crystal; symmetry; system; functional; remark; result; measured
FeRhNi2; #139; -; r2SCAN meta-GGA; -; "stiffness matrix element C12 205.1 GPa; stiffness matrix element C13 166.2 GPa; stiffness matrix element C33 322.1 GPa; stiffness matrix element C44 130.6 GPa; maximum spin magnetic moment on a single atom 3.240 Bohr magnetons; Poisson's ratio (Voigt–Reuss–Hill average) 0.307"; -
RuCo3Si8; #69; neutral silicon antisite on the cobalt site (SiCo) (site 2 of 2), 24-atom simulation cell, with respect to the elemental phases; DFT-LDA; doubtful: it includes the strain energy of another functional's geometry; E_f 1.8 eV; -
La3NOS2 (110) surface; #12; t_film = 7.8 Å; DFT (PBEsol); -; E_surf 1.1 J/m2; -
Sc2S; #194; -; PET-OMat-S (machine-learned potential); -; volume per atom 21 Å³/atom; -
ScAsS (100) surface; #129; t_film = 7.3 Å; SCAN+rVV10; doubtful: it includes the strain energy of another functional's geometry; E_surf 0.9 J/m2; -
AuAlGeSe4; #5; -; DFT (PBEsol); -; m_h* (harmonic average over directions) 0.218 mₑ; -
MoRu4Al3; #123; -; mTASK; -; DOS near E_F (about ±0.4 eV) 0.344 states/eV per atom; -
MgRh2Ni; #119; neutral magnesium antisite on the rhodium site (MgRh) (site 1 of 2), 32-atom supercell; HISS; -; DOS near E_F (about ±0.4 eV) 0.451 states/eV per atom; -
NaAgCl6; P-1; neutral Li interstitial, 32-atom cell, from the pure elements; HSE06+D3(BJ); doubtful: it includes the strain energy of another functional's geometry; E_f -3.5 eV; -
CaAg2Si2; I4/mmm; -; TASK; -; DOS near E_F (about ±0.4 eV) 0.258 states/eV per atom; -
Pd3Te4; #12; -; r2SCAN meta-GGA; -; calculated band gap 0.0 eV; Pd1.5Te2 (alloy): band gap = 0 eV (a metal, no gap)
ordered In0.5GaAl0.5O3 (001) surface; #15; t_film = 10.4 Å; HSE06 hybrid DFT; -; E_vac − E_VBM 7.7 eV; -
Sc2BiSe (10-10) surface; #166; t_film = 4.6 Å; r2SCAN meta-GGA; -; DOS near E_F (about ±0.2 eV) 0.487 states/eV per atom; -
high-pressure orthorhombic iron tetraphosphide; -; -; r2SCAN meta-GGA; -; volume per atom 14 Å³/atom; volume = 14.13 Å³/atom (diffraction)
RhAuIn4; P4/mmm; (101) surface, 14.8 Å film; BLYP; doubtful; DOS near E_F (about ±0.2 eV) 0.504 states/eV per atom; -
In2GaV3C3Ge3; -; two-dimensional structure; r2SCAN meta-GGA; -; DOS near E_F (about ±0.4 eV) 0.484 states/eV per atom; -
ordered Ag2Te0.5Se2.5; #87; -; r2SCAN meta-GGA; -; "length of lattice vector a 8.861 angstrom; unit-cell edge length c 5.567 angstrom; crystallographic density D_x 7.247 g/cm^3; mean distance to the closest neighbouring atom 2.742 angstrom; mean Se–neighbor distance (6 nearest neighbors) 2.797 angstrom"; -
FeCoNi2; P-3m1; (10-10) surface, 4.3 Å film; HISS; -; "DOS near E_F (about ±0.2 eV) 0.239 states/eV per atom; spin polarization P close to the Fermi level -4.26 %; maximum spin magnetic moment on a single atom 3.256 Bohr magnetons"; -
Pb4Cd3SnSe8; #6; neutral lead vacancy defect (VPb) (site 3 of 4), 32-atom simulation cell, with respect to the elemental phases; r2SCAN meta-GGA; -; E_f 1.9 eV; -
wurtzite zinc telluride; -; sodium at the zinc position (NaZn), 1 in every 18 substituted; r2SCAN meta-GGA; -; "length of lattice vector a 4.332 angstrom; unit-cell edge length c 7.147 angstrom; mean distance between the dopant and its 4 nearest neighbours 2.884 angstrom; change in average atomic volume 1.564 %"; -
Nb2Cu3Al; #194; -; HSE12s; -; calculated band gap 0.0 eV; -
Ir5In2Sn5; I4mm; neutral Sn vacancy (site 1 of 2), 36-atom cell; MS-B86bl; doubtful: the average over energy may be far from the value at the Fermi level itself, and can even change the other way; DOS near E_F (about ±0.4 eV) 0.411 states/eV per atom; -
BaPb3; #166; -; optB88-vdW; doubtful: it includes the strain energy of another functional's geometry; formation energy per atom -0.4 eV per atom; formation enthalpy = -176 kJ/mol
B4PAs2Sb (11-20) surface; #160; t_film = 3.4 Å; HSE06 hybrid DFT; doubtful: it includes the strain energy of another functional's geometry; E_surf 1.0 J/m2; -